| crystal | space group | case | theory | remark | result | measured |
|---|---|---|---|---|---|---|
| Mn2P | P4/nmm | lattice parameters set to Mn2As values | r²SCAN | - | density of states within about 0.2 eV of the Fermi energy 0.569 states/eV per atom; spin polarization ratio near the Fermi energy -6.68 %; maximum site-projected spin moment 4.113 Bohr magnetons | Mn2P (P-62m): ordered moment = 0.84 μB (for Mn, the largest, on two thirds of the pyramidal Mn, by neutron diffraction, on a polycrystal) |
| monoclinic LaNbO4 | - | under biaxial strain of -1.2% in the (001) plane | GGA-PBEsol | - | atomic volume 13 Å³/atom | unstrained LaNbO4 (C2/c): volume = 13.95 Å³/atom (diffraction) |
| Al3BN2P2 | P-4m2 | - | HISS | - | average electron effective mass 0.36 m₀ | - |
| CaAgSb | P6_3mc | - | SevenNet-0+D3(BJ) (machine-learned potential) | - | atomic volume 24 Å³/atom | CaAgSb (Pnma): volume = 24.75 Å³/atom (diffraction) |
| MgSn | P-6m2 | - | GGA-PBEsol | - | atomic volume 24 Å³/atom | - |
| Zr8LiPdAg2 | I4/mmm | +1.5% shear strain between [100] and [001] | r²SCAN | - | average nearest-neighbour interatomic distance 2.955 angstrom; shortest Zr nearest-neighbour distance 2.914 angstrom; first-shell Zr bond distance (max.) 3.254 angstrom | - |
| CaPbTe2 | P4/mmm | - | r²SCAN | - | formation energy -1.2 eV per atom | - |
| ZrTaAl4 | F-43m | - | SCAN | - | atomic volume 16 Å³/atom | - |
| Sr2GeI6 | R-3m | - | r2SCAN+D3(BJ) | - | lowest zone-center optical phonon frequency (negative if imaginary) -49.48 cm-1 | - |
| ordered Mg0.8Zn0.2Se | R3m | +3% [1-100] uniaxial strain, lateral dimensions fixed | SevenNet-l3i5 (machine-learned potential) | - | total energy per atom referenced to zero strain 5.570 meV atom⁻¹; uniaxial normal stress (compression negative) 2.253 GPa | - |
| TiCrRu5Ir | Amm2 | at 8 gigapascals | TM | - | atomic volume 13 Å³/atom | - |
| TiTa2Mn | P4/mmm | - | HISS+SOC | - | atomic volume 16 Å³/atom | - |
| Rh3PtGa2 | P-3m1 | - | GGA-PBEsol | - | C33 389.3 GPa; C44 66.52 GPa; Hill-averaged Poisson ratio 0.405; longitudinal sound velocity vl (polycrystalline) 4.786 km s⁻¹; S-wave velocity of the polycrystalline material 1.909 km s⁻¹; Debye temperature derived from elastic moduli 267.9 K | - |
| Ti2CuAg3 | P-6m2 | under biaxial strain of +0.75% in the (11-20) plane | HSE03 | - | atomic volume 16 Å³/atom | - |
| RbCl2 | I4/mmm | - | HSE | without LO-TO splitting | top zone-centre optical mode 454 cm-1 | - |
| Mg2Cd2Zn2SO5 | C2 | - | GGA-PBEsol | doubtful | static dielectric constant 10 | - |
| MnRh2Al3 | P4/mmm | - | SOGGA | without LO-TO splitting | top zone-centre optical mode 413 cm-1 | - |
| Au2CdSnSeTe3 | Cm | - | GGA-PBEsol | - | density of states within about 0.2 eV of the Fermi energy 0.126 states/eV per atom; G_VRH 13.28 GPa; Hill Young's modulus EH 36.52 GPa; Hill-averaged Poisson ratio 0.375; longitudinal sound velocity vl (polycrystalline) 3.025 km s⁻¹; S-wave velocity of the polycrystalline material 1.351 km s⁻¹ | - |
| AlB4N5 | R3m | under biaxial strain of +1% in the (0001) plane | GFN1-xTB (tight binding) | - | atomic volume 7 Å³/atom | - |
| BaZnGa | Imm2 | - | HSE | - | formation energy -0.4 eV per atom | - |
| Hf2Sn | Cmmm | +1% biaxial strain in the (100) plane | HSE | - | density of states within about 0.2 eV of the Fermi energy 0.518 states/eV per atom; total energy per atom referenced to zero strain 1.878 meV atom⁻¹; average in-plane stress (tensile positive) 1.329 GPa | - |
| FeGa2Al6 | P-62m | - | HISS | - | lowest zone-center optical phonon frequency (negative if imaginary) 82.74 cm-1 | - |
| Li2BaTiO4 | I-42m | uniaxially strained by -0.75% along [001] | PBEsol+DMFT | - | maximum long-time d-shell magnetic moment in the paramagnetic phase 0.000 Bohr magnetons; largest instantaneous d-electron local moment 1.223 Bohr magnetons | - |
| Ga2Al2AsP3 | P3m1 | - | r²SCAN | without LO-TO splitting | top zone-centre optical mode 443 cm-1 | - |